| Formula | Space group | Theory | Remark | Calculated energy gap [eV] | measured |
|---|---|---|---|---|---|
| orthorhombic Ca2CdO12Ti4Zn | Pmmn | r2SCANh | - | 3.54 | - |
| orthorhombic Cs2Te | Pnma | HSE06 | - | 2.65 | band gap = 3.3 eV |
| triclinic Mg2O8Ti3 | P1 | PBE0 | - | 5.38 | - |
| orthorhombic BeP2Si | Pmc21 | GW (G0W0@r2SCAN) | - | 1.80 | - |
| zinc-blende MgSe | F-43m | DD-r2SCANH with spin-orbit coupling | - | 4.48 | band gap = 4.05 eV (zinc blende, 300 K) |
| orthorhombic BiHfO6V | P21212 | DD-r2SCANH with spin-orbit coupling | - | 4.30 | - |
| rhombohedral Al3CoO6 | R3 | HSE06 | - | 4.79 | - |
| rhombohedral CN2Zn | R-3m | HSE06 | - | 3.43 | CN2Zn (I-42d): band gap = 4.32 eV (indirect gap) |
| monoclinic CdInKSe3 | Cc | HSE06 | - | 2.29 | - |
| rhombohedral ordered Hg0.5Zn0.5Br2 | R-3m | r2SCAN+rVV10 | - | 2.41 | - |
| orthorhombic AgAlMg2S4 | Pmn21 | HSE06+D3 | - | 3.94 | - |
| ScAsSe2S | P21/m | HSE06 | - | 1.55 | - |
| triclinic As2Ge2S7 | P-1 | HSE06 | - | 2.97 | - |
| cubic In3Se4Ta | I-43m | DD-r2SCANH with spin-orbit coupling | - | 2.32 | - |
| tetragonal ordered Hf0.5Zr0.5O2 | I-4m2 | HSE06 | - | 5.71 | - |
| GaGeAs | P3m1 | r2SCAN+rVV10 | - | 0.52 | - |
| scheelite-type CaO4W | - | r2SCAN0 | - | 6.95 | - |
| rhombohedral B2S3Si | R-3m | HSE06 | - | 0.00 | - |
| tetragonal Pb4Se5Sr | P4/mmm | HSE06 | - | 0.96 | - |
| monoclinic Ga3Mg3N5 | P2/m | HSE06 | - | 2.37 | - |
| MgGe3N4 | P212121 | r2SCAN+rVV10 | - | 2.21 | - |
| rhombohedral O2Si | R32 | HSE06 | - | 7.46 | O2Si (phase not stated): band gap = 9.0 eV (indirect) |
| monoclinic BaF5NW | P21 | HSE06 | - | 4.47 | - |
| SnSb | R-3m | r2SCAN | - | 0.00 | SnSb (alloy, R-3m): band gap = 0 eV (metallic, no gap) |
| trigonal Al8Bi2GaInSb8 | P3m1 | r2SCANh | - | 0.56 | - |
| monoclinic CuTe2Tm | P2/m | r2SCAN | 4f levels left out | 0.47 | - |
| monoclinic Br4Cl2ErLi2Rb | C2 | HSE06 | 4f levels left out | 6.04 | - |
| orthorhombic Al2As4MgSi | Cmcm | G0W0 with spin-orbit coupling | - | 2.20 | - |
| Cs4Te3Se2S | P1 | r2SCAN+rVV10 | - | 1.08 | - |
| triclinic Al9F36GaMgNiTl2 | P-1 | r2SCAN | - | 3.65 | - |
| orthorhombic K2PdSeTe | Imm2 | HSE06 | - | 1.17 | - |
| monoclinic SbSn2Te8Y3 | C2/m | evGW0 | - | 1.80 | - |